DFT results

Calculations on Cd2PbZnSe4 (space group I-42m) with GGA-PBEsol yield a ΔHf of -0.49 eV atom⁻¹.

Calculations on A15 V3Pb with GGA-PBEsol yield a ΔHf of 0.20 eV atom⁻¹.

Calculations on full-Heusler TiNi2Sn with MACE-MPA-0 (machine-learned potential) yield a ΔHf of -0.43 eV atom⁻¹. As measured, TiNi2Sn (Fm-3m) has a formation enthalpy of -0.485 eV/atom (298 K, direct reaction calorimetry).

Calculations on Y6Si3TeS2 (space group C2/m) with WC (remark: doubtful: it includes the strain energy of another functional's geometry) yield a ΔHf of -1.40 eV atom⁻¹.

Calculations on AgGa3 (space group P4/mmm) with r²SCAN yield a ΔHf of 0.13 eV atom⁻¹.

With PET-MAD-S 1.6 (machine-learned potential), we obtain for Ti3C2 (space group P-3m1) a ΔHf of -0.91 eV atom⁻¹.

Calculations on GePbSi2C3Sn (space group Cm) with r²SCAN yield a ΔHf of 0.59 eV atom⁻¹.

With r2SCAN+SOC, we obtain for ordered PbSi1.5Ge1.5 (space group Cm) (remark: doubtful: it includes the strain energy of another functional's geometry) a ΔHf of 0.24 eV atom⁻¹.